Crystal; Space group; Case; Theory; Remark; Atomic volume [A^3/atom]; measured
CsCl-type RuZr; -; -; LAK; -; 18.1; volume = 17.16 Å³/atom (diffraction)
CsFeO2Rb; P212121, no. 19; -; PBE+U; -; 27.6; -
ordered LiTa0.5Nb0.5O3; C2, no. 5; ε_[010] = +0.5%, uniaxial; PBE; -; 12.6; -
Gd4Co4Ge7; I4/mmm; -; PBE+U; -; 17.4; -
cubic perovskite HfO3Pb; -; -; MS2; -; 14.0; HfO3Pb (Pbam): volume = 13.97 Å³/atom (diffraction)
Pt2CoNi2Al5; C2/m; -; PET-OMat-S (machine-learned potential); -; 13.1; -
CaHfO6PbTi; Pm, no. 6; at a pressure of 6 GPa; LAK; doubtful: the cells may differ in a second way, such as a distortion that only some of them made, so their differences needn't come from the stated change; 12.8; -
W2Co3Ni3; Pmmm; -; PBEsol; -; 11.4; -
Cd2SSe; P3m1; +1.5% biaxial strain in the (0001) plane; SevenNet-l3i5 (machine-learned potential); -; 28.5; -
ordered W0.5Mo0.5N; Pmm2, no. 25; (100)-plane biaxial strain: -2%; MACE-MPA-0 (machine-learned potential); -; 9.6; -
CoPt3Si4; Pm, no. 6; (001)-plane biaxial strain: +1.5%; PET-OMat-S (machine-learned potential); -; 14.6; -
ZnTe; P63mc; -; MACE-MPA-0 (machine-learned potential); -; 29.9; ZnTe (F-43m): volume = 28.22 Å³/atom (diffraction)
SiTi; F-43m, no. 216; -; PBEsol; -; 23.4; -
Ba2ZrHfO6; P4/mmm; -; PBE; -; 15.0; -
BPt4Y; P6/mmm, no. 191; -; PBEsol; -; 15.8; -
As4B2Ba3; P212121, no. 19; -; SevenNet-l3i5+D3(BJ) (machine-learned potential); -; 30.6; -
Fe3MnNi3Pd; P4mm, no. 99; ε_[110] = -1%, uniaxial; PBE; -; 12.2; -
Al2B6Cu; R-3m, no. 166; -; PBE; -; 8.6; -
AgS; C2/c; -2.4% biaxial strain in the (001) plane; LDA; -; 17.7; -
LiScCo4Se8; F-43m; -; LDA; -; 18.4; -
AlCoCu; F-43m, no. 216; -; PBEsol; -; 13.6; -
MgO3Zn2; P-3m1, no. 164; -; PBEsol; -; 9.6; -
D022 Al3Ta; -; ε_[110] = -2%, uniaxial; r²SCAN; -; 15.4; unstrained Al3Ta (I4/mmm): volume = 15.75 Å³/atom (293 K, diffraction)
IrRuSe4; P2/m, no. 10; -; rVV10; -; 20.9; -
GaN4Sc2Y; P4mm, no. 99; -; MACE-MPA-0 (machine-learned potential); -; 12.3; -
ordered Ga0.5Al0.25In0.25As0.25Sb0.75; Cm, no. 8; -; PBEsol; -; 28.6; -
O6PbSnTi2; R32, no. 155; -; SevenNet-l3i5 (machine-learned potential); -; 12.4; -
MnRuAs; P-62m; -3% biaxial strain in the (0001) plane; LAK; -; 14.8; unstrained MnRuAs (P-62m): volume = 14.76 Å³/atom (diffraction)
AlGaInN3; Imm2, no. 44; -; PET-OMAD-S (machine-learned potential); -; 12.3; -
L12 Al3Y; Pm-3m, no. 221; -; PBEsol; -; 18.8; -
ordered Ge0.5Si2.5N4; Pm, no. 6; (001)-plane biaxial strain: -1.5%; PBE; -; 10.7; -
Ga2NP; R3m, no. 160; -; PBEsol; -; 15.5; -